Simulation summary

At the PET-OMat-S+D3(BJ) (machine-learned potential) level, CdI2-type hafnium disulphide (ε_biax = +1% in the (0001) plane) shows a lowest zone-center optical phonon frequency (negative if imaginary) of 141.9 cm-1.
At the r²SCAN level, Mg2Y2Cu2As3P (space group Cm) shows an orientationally averaged effective hole mass (harmonic average) of 0.280 m_0, a highest zone-center phonon frequency of the computed cell of 337.6 cm-1 and an excess enthalpy over a mechanical mixture of P3m1 MgYCuP2 and P3m1 MgYCuAs2 of 9.428 meV atom⁻¹.
According to r²SCAN, CdSiP2 (space group I-42d) has a formation enthalpy of -0.3 eV atom⁻¹. Measurements on it find a formation enthalpy of -108.8 kJ/mol.
According to HSE06, double perovskite tricalcium tungstate (ε_biax = +1.2% in the (100) plane) has a calculated band gap E_g of 4.7 eV. In experiments on unstrained Ca3WO6 (P21/c), the band gap is 3.6 eV (powder, diffuse reflectance).
According to OFR2, A15 Zr3Au has a N(E) within ~0.2 eV of E_F of 1.012 states/eV per atom.
According to r²SCAN, R-niobia (sheared by +1.8% between the [010] and [001] axes) has a d_max from O to its first coordination shell of 2.199 angstrom.
According to HSEsol, VNb5N6 (space group P-62m) has a cell volume per atom of 10 Å3/atom.
At the LDA level, InAl2PAs2 (space group I-4m2) (remark: without LO-TO splitting) shows a highest optical phonon frequency at Γ of 404 cm-1.
At the optB88-vdW level, In4GaAs3Sb2 (space group R3m) (ε_biax = +1% in the (11-20) plane) shows a cell volume per atom of 32 Å3/atom.
According to HSE06, BaMgAu2In2 (space group P-3m1) has a N(E) within ~0.2 eV of E_F of 0.372 states/eV per atom, a VRH shear modulus G of 17.66 GPa, a Young's modulus (Voigt–Reuss–Hill average) of 47.70 GPa, a stiffness matrix element C11 of 93.78 GPa, a stiffness matrix element C12 of 68.90 GPa and a stiffness matrix element C13 of 24.14 GPa.
According to HSE06, Si2Ge3C (space group Imm2) (ε_biax = -0.5% in the (001) plane) has a strain energy of 0.565 meV atom⁻¹ and a mean in-plane stress σ_∥ (positive = tensile) of -1.018 GPa.
According to MACE-MPA-0 (machine-learned potential), Sr2Ag6AlGa3 (space group P-6m2) has a VRH shear modulus G of 22.51 GPa, a Young's modulus (Voigt–Reuss–Hill average) of 59.06 GPa, a highest zone-center phonon frequency of the computed cell of 245.2 cm-1, an excess enthalpy over a mechanical mixture of P6/mmm SrAg3Ga2 and P6/mmm SrAg3Al2 of -0.937 meV atom⁻¹, a Voigt-Reuss-Hill Poisson ratio ν_VRH of 0.312 and a longitudinal sound speed in the polycrystalline material of 3.485 km s⁻¹.
At the LDA level, HfZr4S3Se7 (space group P3m1) (remark: doubtful: the gap is so narrow that the bands may be inverted) shows an orientationally averaged effective hole mass (harmonic average) of 0.248 m_0.
According to HSE06+D3(BJ), ZrSn2S4Se2 (space group P3m1) (at 4 gigapascals) has a cell volume per atom of 21 Å3/atom.
At the HSE06 level, D022 Pd3In (+1.5% axial strain in the [110] direction) shows a calculated band gap E_g of 0.0 eV.
At the r²SCAN+SOC level, Ge5SSeTe3 (space group Cm) (-2% biaxial strain in the (001) plane) shows a strain energy of 3.539 meV atom⁻¹ and a mean in-plane stress σ_∥ (positive = tensile) of -1.122 GPa.
At the HSEsol level, Sc2PdAuAg2 (space group Amm2) shows a calculated band gap E_g of 0.0 eV.
At the r²SCAN level, CdBe2S2Se (space group C222) (remark: doubtful) shows an orientationally averaged effective hole mass (harmonic average) of 0.486 m_0.
At the HISS level, Y6Co4NiPd (space group I4/mmm) (+2.4% axial strain in the [100] direction) shows a calculated band gap E_g of 0.0 eV.
According to LDA, PdAlO2 (space group R-3m) has a calculated band gap E_g of 0.0 eV.
At the PBEsol level, Ag2Al2Se3Te (space group C2) (ε_biax = -3% in the (001) plane) (remark: without LO-TO splitting) shows a highest optical phonon frequency at Γ of 363 cm-1.
According to PBEsol, Al5P3Sb2 (space group I-4m2) (remark: doubtful) has a total (electronic + ionic) dielectric constant of 12.
At the PBEsol level, AgHg2GaSe4 (space group I-42m) shows a stiffness matrix element C44 of 22.86 GPa, a Voigt-Reuss-Hill Poisson ratio ν_VRH of 0.367, a longitudinal sound speed in the polycrystalline material of 3.326 km s⁻¹, a shear sound speed (polycrystalline) of 1.525 km s⁻¹ and a Θ_D (elastic) of 171.4 K.
According to HISS, MoNi3 (space group Pmmn) has a N(E) within ~0.2 eV of E_F of 0.417 states/eV per atom.
According to MACE-MPA-0 (machine-learned potential), Ba4Zn3CdSn4 (space group Imm2) has a cell volume per atom of 33 Å3/atom.
According to PET-OMAD-S (machine-learned potential), HfTiLi (space group P4/nmm) has a VRH shear modulus G of 17.88 GPa, a Young's modulus (Voigt–Reuss–Hill average) of 47.35 GPa, a stiffness matrix element C11 of 69.72 GPa, a stiffness matrix element C12 of 59.70 GPa, a stiffness matrix element C13 of 32.50 GPa and a stiffness matrix element C33 of 44.94 GPa.
According to PBEsol, GeHfO3 (space group R3m) has a B_0 of 127 GPa.
According to PBEsol, aluminium diboride (space group P6/mmm) has a B_0 of 192 GPa. In experiments on it, the bulk modulus is 170 GPa.
At the BLYP level, TiV2TaC4 (space group R3m) shows a N(E) within ~0.2 eV of E_F of 0.456 states/eV per atom.
According to PBEsol, CaMgSn (space group P63mc) (remark: doubtful) has a basal-plane ρ_e-ph at 300 K of 27.93 uOhm cm, a 300 K lattice-scattering resistivity along c of 53.83 uOhm cm, a λ_ep of 0.128 and an electron mean free path λ (300 K) of 20.27 nm.
At the r²SCAN level, HfTaSi (space group Ima2) shows a density of 12.52 g/cc, an average nearest-neighbor distance of 2.651 angstrom, a lattice constant a of 5.129 angstrom, a lattice parameter b of 6.336 angstrom, a cell length c of 6.325 angstrom and an average Ta-site bond length (15 nearest neighbors) of 3.083 angstrom.
At the PBEsol level, CdHg6Te7 (space group R3m) shows a lowest zone-center optical phonon frequency (negative if imaginary) of 13.37 cm-1.